Simulation summary

1. rhombohedral AgSbS$_2$ (R3m): PBE0 calculated VBM–CBM gap 1.6 eV; vs measured: AgSbS2 (phase not stated): band gap 1.72 eV
2. 2H-YCuO$_2$, P = 6 GPa: DFT (PBE) atomic volume 15 A^3/atom
3. tetragonal CdNi$_2$O$_4$ (I4$_1$/amd): DFT (PBEsol) atomic volume 11 A^3/atom
4. trigonal Zn$_2$SbI (P3m1), same cell size and shape as Zn$_2$AsI: PBE+D3(BJ) (remark: without LO-TO splitting) highest optical phonon frequency at Γ 274 1/cm
5. monoclinic GaAlNSb (Cm): DFT (PBE) E$_{form}$ -0.3 eV per atom
6. Ba2BeO3 (Cmce): DFT (PBEsol) atomic volume 15 A^3/atom
7. rhombohedral InAlZnO$_4$ (R3m): DFT (PBEsol) atomic volume 11 A^3/atom
8. InGaAlP3 (P3m1): MACE-MPA-0 (machine-learned potential) min. optical phonon freq. at Γ (imag. as negative) 61.02 1/cm
9. rhombohedral ordered Hg$_{0.5}$Zn$_{0.5}$S$_{0.5}$Se$_{0.5}$ (R3m), +2% axial strain along [0001] at fixed cross-section: CHGNet 0.3.0 (machine-learned potential) strain energy E$_s$ 2.259 meV atom⁻¹, tension-positive uniaxial stress 1.266 GPa
10. 2H-AlP, +2% [1$\bar{1}$00] uniaxial strain: DFT (PBE) (remark: without LO-TO splitting) highest optical phonon frequency at Γ 420 1/cm
11. 1T-HfSe2 (P-3m1), +0.5% biaxial strain in the (0001) plane: vdW-DF2 min. optical phonon freq. at Γ (imag. as negative) 64.58 1/cm
12. NaSnP (P63mc), +3% biaxial strain in the (10-10) plane, other dimensions held: DFT (PBE) avg. NN distance r$_{NN}$ 2.758 angstrom, shortest bond length from Na to its first coordination sphere 2.993 angstrom, longest Na bond length in the first coordination shell 3.014 angstrom
13. orthorhombic ordered Zn$_{0.5}$Cd$_{0.5}$Se$_{0.5}$Te$_{0.5}$ (Pmm2), -1% [010] uniaxial strain: GLLB-SC hole effective mass (harmonic mean over directions) 0.227 m_e
14. HfTiO4 (Pc), -0.5% biaxial strain in the (001) plane: PET-OMat-S (machine-learned potential) atomic volume 11 A^3/atom
15. orthorhombic InAs (Immm): r2SCAN meta-GGA atomic volume 23 A^3/atom; vs measured: InAs (F-43m): volume 27.79 Å³/atom (diffraction)
16. monoclinic ordered Ga$_{0.75}$Al$_{0.25}$P$_{0.25}$As$_{0.75}$ (Pm): DFT (PBEsol) E$_{form}$ -0.4 eV per atom
17. spinel Ge$_3$N$_4$, +2% [110] uniaxial strain: DFT (PBE) density 6.242 g/cm3, avg. NN distance r$_{NN}$ 1.951 angstrom, shortest bond length from Ge to its first coordination sphere 1.922 angstrom, longest Ge bond length in the first coordination shell 2.030 angstrom, average lateral strain -0.382 %; vs measured: unstrained Ge3N4 (γ, spinel, Fd-3m): density 6.57 g/cm³
18. trigonal HfSnSi$_2$O$_8$ (P3): RPBE calculated VBM–CBM gap 3.5 eV
19. w-BN (P63mc), +1.5% biaxial strain in the (0001) plane, other dimensions held: non-SCC DFTB (tight binding) hole effective mass (harmonic mean over directions) 0.804 m_e, strain energy E$_s$ 6.336 meV atom⁻¹, average of the two in-plane principal stresses (tension taken as positive) 10.18 GPa
20. PbSi5 (C2/m): PET-OMat-S (machine-learned potential) E$_{form}$ 0.2 eV per atom
21. L12 PdFe$_3$ (Pm$\bar{3}$m): DFT (PBE) (remark: doubtful) mean carrier speed at the Fermi energy 2.781 10⁵ m/s
22. rhombohedral ordered Cd$_{0.8}$Zn$_{0.2}$Te (R3m): PET-MAD-S 1.6 (machine-learned potential) (remark: without LO-TO splitting) highest optical phonon frequency at Γ 186 1/cm
23. calcite-type GaBO$_3$, +1.5% biaxial strain parallel to (0001): DFT (PBE) lattice parameter along the a axis 4.702 angstrom, lattice parameter c 14.28 angstrom, density 4.685 g/cm3, avg. NN distance r$_{NN}$ 1.523 angstrom, shortest bond length from B to its first coordination sphere 1.393 angstrom, longest B bond length in the first coordination shell 1.393 angstrom; vs measured: unstrained GaBO3 (R-3c): a = 4.571, c = 14.192 Å (single crystal, 293 K, single-crystal X-ray diffraction)
24. orthorhombic ordered W$_{0.5}$Mo$_{0.5}$O$_3$ (Amm2), under +3.38% shear between [010] and [001]: DFT (PBE) avg. NN distance r$_{NN}$ 1.784 angstrom, shortest bond length from O to its first coordination sphere 1.718 angstrom, longest O bond length in the first coordination shell 1.901 angstrom